Simulation summary

crystal & space group & method & average volume per atom [Å^3/atom] & measured \\
\hline
indium niobate & #13 & SCAN & 12.0 & volume 11.96 Å³/atom (diffraction) \\
C15 Laves phase CeIr$_{2}$ & - & PET-OMATPES (a learned potential that was trained on r²SCAN), at its own relaxed structure and not DFT's & 18.2 & - \\
hcp lutetium & - & vdW-DF3-opt2 & 27.9 & volume 29.69 Å³/atom (diffraction) \\
calcium zinc oxysulfide & #186 & vdW-DF-cx & 17.1 & - \\
N$_{8}$Si$_{5}$Sr$_{2}$ & #31 & r2SCAN meta-GGA & 12.1 & - \\
matlockite-type lanthanum oxychloride & - & r²SCAN0 & 19.5 & volume 19.47 Å³/atom (293 K, diffraction) \\
wurtzite-stannite Cu$_{2}$MgS$_{4}$Si & - & optB88-vdW & 19.0 & volume 18.83 Å³/atom (293 K, diffraction) \\
mercury indium sulfide thiospinel & - & LAK & 24.3 & volume 22.57 Å³/atom (diffraction) \\
vacancy-ordered double perovskite rubidium hexabromostannate & - & r2SCAN meta-GGA & 34.6 & - \\
B$_{3}$KO$_{9}$Zn$_{4}$ & #13 & B3LYP & 13.3 & volume 12.70 Å³/atom (diffraction) \\
NaLiHSiB3O8 & P21/c & SCAN & 9.8 & volume 9.90 Å³/atom (298 K, diffraction) \\
Ta5Ge3 & I4/mcm & BLYP & 17.5 & - \\